When Sc5HfAu4 intermetallic in #123 is calculated with r²SCAN+rVV10, the calculated E_gap is 0.00 eV. When ordered GeS0.25Se0.75 in #6 (uniaxially strained by +1% along [010]) is calculated with DFT-LDA (remark: doubtful: it relaxed to a cell whose proportions differ from the given one's by over 8%), the calculated E_gap is 0.49 eV. Experiment gives GeS0.25Se0.75 (alloy, Pnma) a band gap of 1.27 eV (nanostructure, diffuse reflectance). We ran HSE06 hybrid DFT on Mg2GdCu intermetallic in #139 (constrained to the Mg2GdAg lattice) and found that its calculated E_gap is 0.00 eV. When platinum indium tin oxide (PtIn2SnO6) in #146 (constrained to the NiIn2SnO6 lattice) is calculated with HSE06 hybrid DFT, the calculated E_gap is 0.00 eV.